| formula | symmetry | case | method | remark | result | lab value |
|---|---|---|---|---|---|---|
| Ta2TiSi2C5 | P3m1 | -1.5% biaxial strain in the (11-20) plane | PBEsol | - | frequency of the lowest Γ-point optical mode (negative values denote imaginary frequencies) 48.43 cm⁻¹ | - |
| CsSe4TlY2 | No. 187 | - | TPSS | - | hole effective mass mh* harmonically averaged over directions 0.696 m_e | - |
| FePtNi10 | C2/m | - | SevenNet-0 (machine-learned potential) | without LO-TO splitting | ω_max(Γ) 295 cm⁻¹ | - |
| HgMgS4Zn2 | No. 160 | (0001)-plane biaxial strain: +2.4%, cell clamped out of plane | LDA | - | theoretical smallest direct gap 0.720 eV | - |
| Se4Ta | No. 124 | - | PBEsol | - | volume 22.0 Å³ per atom | - |
| Mo2W5 | No. 166 | - | PET-MAD-S 1.6 (machine-learned potential) | - | shear modulus (VRH average) 113.3 GPa; modulus of elasticity (Hill average) 291.1 GPa; C11 373.1 GPa; C12 148.8 GPa; C13 154.2 GPa; C33 367.6 GPa | - |
| Cu2GeSnY2 | No. 187 | - | vdW-DF3-opt2 | - | volume 20.1 Å³ per atom | - |
| Pb2SeTe | R-3m | - | LDA (VWN) | - | theoretical smallest direct gap 0.403 eV | PbSe0.5Te0.5 (alloy, Fm-3m): band gap = 0.3 eV (300 K, optical gap) |
| BaGa2Se4 | No. 87 | - | HSE06 | doubtful: it includes the strain energy of another functional's geometry | ΔEf -1.19 eV/atom | - |
| Ba2ScO3F | P4/nmm | - | DSH | - | theoretical smallest direct gap 6.840 eV | - |
| Al2NP | No. 156 | at p = 7.5 GPa | PBEsol | - | volume 14.1 Å³ per atom | - |
| As2GaIn3P2 | No. 25 | - | MS-PBEl | - | theoretical band gap 0.48 eV | - |
| N10Nb5Ta | No. 8 | - | r2SCAN | - | electron effective mass m* 0.45 m_e | - |
| NbRh | No. 10 | - | optB88-vdW | - | mean density of states in a window of roughly ±0.2 eV centred on EF 1.019 states/eV per atom | - |
| AuNbTi | No. 129 | at p = 16 GPa | HSE06 | - | frequency of the lowest Γ-point optical mode (negative values denote imaginary frequencies) 97.26 cm⁻¹ | - |
| Ba2HgP2 | No. 139 | - | PBEsol | - | volume 34.0 Å³ per atom | - |
| AlPSi | No. 156 | uniaxially strained by -4.5% along [0001], zero transverse strain | r2SCAN | - | strain energy per atom 25.84 meV/atom; longitudinal stress in uniaxial tension (+) or compression (−) -9.131 GPa | - |
| CoGe2Hf | No. 129 | (110)-plane biaxial strain: +4.5%, cell clamped out of plane | r2SCAN | without LO-TO splitting | ω_max(Γ) 289 cm⁻¹ | - |
| W2CoIr3 | R-3m | - | PBEsol+DMFT | not the ground state | max. long-lived d moment (PM state) 0.578 μ_B; largest unscreened (instantaneous) d-shell local moment 1.544 μ_B; m*/m_band 1.276 | - |
| MgO | - | -2% axial strain in the [001] direction | LAK | - | volume 9.2 Å³ per atom | unstrained MgO (Fm-3m): volume = 9.34 Å³/atom (diffraction) |
| C2N2Nb3Zr | No. 156 | fixed TaNb3C2N2 cell | r2SCAN | - | mean density of states in a window of roughly ±0.2 eV centred on EF 0.560 states/eV per atom | - |
| Ca2PbSeSrTe3 | No. 6 | - | r2SCAN | - | static εr 21.8 | - |
| Ge2PbSi | No. 12 | +1% axial strain in the [010] direction | PBEsol | - | volume 26.1 Å³ per atom | - |
| LiPd6Pt4Zn | No. 139 | - | MACE-MPA-0 (machine-learned potential) | - | frequency of the lowest Γ-point optical mode (negative values denote imaginary frequencies) 58.28 cm⁻¹ | - |